Within r²SCAN+rVV10, hexagonal CsAl2F7 [P6/m] is found to have a total magnetic moment per atom of 0.00 μ_B/atom.

orthorhombic AgF4 [Fdd2] was studied in r²SCAN+rVV10, where its total magnetic moment per atom equals 0.00 μ_B/atom.

trigonal ScCo2C2 [P-3m1] was studied in r²SCAN, where its total magnetic moment per atom equals 0.00 μ_B/atom.

Within r²SCAN, monoclinic La8Fe2As9 [C2/m] is found to have a V/N of 27.4 Å^3/atom.

tetragonal Pd5PbTe2 [I4/mmm] was studied in r²SCAN, where its total magnetic moment per atom equals 0.00 μ_B/atom.

trigonal LiPdRuF6 [P312] was studied in r²SCAN+rVV10, where its formation enthalpy equals -2.03 eV/atom.

monoclinic Co7O10 [C2/m] was studied in r²SCAN+rVV10, where its crystallographic density Dx equals 5.97 g/cm^3, its formation energy with respect to competing phases equals 140 meV per atom, its E_coh per atom equals 4.99 eV/atom and its N(EF) equals 0.45 per eV per atom.

Within DD-RSH-CAM with spin-orbit coupling, CuSe2Br [P21/c] is found to have a calculated band gap Eg of 2.16 eV.

Within r²SCAN+rVV10, Bi3O4Cl [P4/mmm] is found to have a formation enthalpy of -1.42 eV/atom.

KMnTe2 [I-4m2] was studied in r²SCAN+rVV10, where its site magnetic moment (max.) equals 4.12 Bohr magnetons, its saturation magnetisation μ_0M_s equals 0.36 T, its abs((N_↑ − N_↓)/(N_↑ + N_↓)) at EF equals 100 % and its min(E_non-FM) − EFM equals 29.6 meV per magnetic atom.

Within r²SCAN, orthorhombic NbSnSb [Fmmm] is found to have a crystallographic density Dx of 8.34 g/cm^3, a formation energy with respect to competing phases of 36 meV per atom, an E_coh per atom of 4.28 eV/atom and a N(EF) of 0.31 per eV per atom.

rhombohedral YCu3S3 [R-3] was studied in PBE, where its formation enthalpy equals -0.87 eV/atom.

Within r²SCAN, hexagonal BaLuO(BO3) [P-6] is found to have a V/N of 14.3 Å^3/atom.

Within r²SCAN, NaHS [Cc] is found to have a V/N of 22.0 Å^3/atom.

BaMn2SbAs [I4mm] was studied in r²SCAN, where its formation enthalpy equals -0.86 eV/atom.

CsFeSe2 [C2/c] (element: Fe) was studied in r²SCAN+rVV10, contact part, where its Fe contact hyperfine field Bc equals 12.6 T.

Within r²SCAN, MgNiIrGa [F-43m] is found to have a shear elastic modulus of 54 GPa and a tensile modulus of 145 GPa.

Within GW (G0W0 from r²SCAN), BPS3 [P212121] (start: r²SCAN) is found to have a calculated band gap Eg of 4.03 eV.

Within r²SCAN, for its lowest face, LiNbO2 [P63/mmc] is found to have an E_surf of 1.14 J m-2 and an ionisation energy (IE) for this crystal face of 1.29 eV.

tetragonal ZrMoF6 [I4/mmm] was studied in r²SCAN, where its formation enthalpy equals -3.13 eV/atom.

Within r²SCAN, rhombohedral chromium(III) selenide (Cr2Se3) [R-3c] is found to have a transport spin polarization for the optimal current direction of 0.0 %, a largest altermagnetic splitting between spin-up and spin-down bands of 0.00 eV, an average altermagnetic spin splitting of 0.000 eV and an energy of the lowest non-altermagnetic order relative to the lowest altermagnetic order of -88.3 meV per magnetic atom.

Within optB86b-vdW, rhombohedral LiBiPoI2 [R3m] is found to have a formation enthalpy of -0.66 eV/atom.

trigonal palladium metaarsenate (PdAs2O6) [P-31m] was studied in r²SCAN, where its site magnetic moment (max.) equals 1.36 Bohr magnetons, its saturation magnetisation μ_0M_s equals 0.00 T and its min(E_non-FM) − EFM equals -48.8 meV per magnetic atom. Measurements on it find an ordered moment of 1.92 μB (for Pd, 5 K, neutron powder diffraction).

Within HSE06, orthorhombic AgScSe2 [Pccn] is found to have a calculated band gap Eg of 1.72 eV.

Within r²SCAN, Sb2O3 [Fd-3m] is found to have a formation enthalpy of -1.40 eV/atom. Experimentally, Sb2O3 (Fd-3m) has a formation enthalpy of -344.3 kcal/mol for Sb4O6, or -1.493 eV/atom (senarmontite, 298 K).

monoclinic CuFeO(PO4) [C2/c] was studied in r²SCANh, where its calculated direct band gap equals 2.69 eV and its crystallographic density Dx equals 4.47 g/cm^3.

Within r²SCAN, orthorhombic Ba5IrPbGe [Fmmm] is found to have a crystallographic density Dx of 6.27 g/cm^3, a formation energy with respect to competing phases of 0 meV per atom, an E_coh per atom of 3.56 eV/atom and a N(EF) of 0.13 per eV per atom.

scheelite-type dysprosium niobate was studied in r²SCAN, where its formation enthalpy equals -3.48 eV/atom.

Within r²SCAN, cubic cesium strontium fluoride (CsSrF3) [Im-3] is found to have a total magnetic moment per atom of 0.00 μ_B/atom.

Within r²SCAN+U, Sr2FeReO6 [Fm-3m] is found to have a crystallographic density Dx of 6.95 g/cm^3, a formation energy with respect to competing phases of -28 meV per atom and a N(EF) of 0.25 per eV per atom.

Within r²SCAN, HfTiO4 [I41/amd] is found to have a total magnetic moment per atom of 0.00 μ_B/atom.

rhombohedral LiMn2Ti3O8 [R-3m] was studied in HSE06, where its bandgap calculated with the HSE06 hybrid functional equals 0.00 eV.